DFT results

GeSiN2O in Cc, (010) surface, 11.3 Å film / PBE0@PBE / conduction band minimum below the vacuum level 3.25 eV
RuIrSi2, thin (110)-oriented layer, ≈15-Å-thick layer / rev-vdW-DF2 / density of states N(E) averaged over approximately EF ± 0.2 eV 0.462 states/eV per atom
monoclinic Ta2PdS6 in #12, 2D form, 2-layer-thick film / DFT (LDA) / density of states N(E) averaged over approximately EF ± 0.2 eV 0.156 states/eV per atom
SnGe3Si2N8 in Imm2, Bi substituting for Si, 1 in 4 / DFT-PBEsol / lattice parameter a 5.972 Å / cell parameter along the b axis 5.934 Å / c-axis length 8.366 Å / mean dopant–neighbour distance over the 6 closest atoms 2.246 Å / relative change in mean atomic volume 6.725 %
monoclinic HfTiSe4 in #12, 2D form, 1L nanosheet / DFT (r2SCAN) (remark: doubtful: it includes the strain energy of another functional's geometry) / enthalpy of formation -1.39 eV/atom
rhombohedral WSSe in #160, 2D form, 2-layer-thick film / PBE+D3(BJ) (remark: doubtful) / conduction band minimum below the vacuum level 4.68 eV
Co2AlFe in P4/mmm / DFT (LDA) / largest on-site spin moment 2.526 μB / ΔH_mix relative to CoFe (Pm-3m) and CoAl (Pm-3m) 13.04 meV per atom [measured: CoFe0.5Al0.5 (Pm-3m): ordered moment = 2.68 μB (film, 10 nm, for Fe, 300 K, XMCD sum rules)]
monoclinic Zr2Ti2GaAl3 in #10 / DFT (r2SCAN) / average volume per atom 17.6 Å^3/atom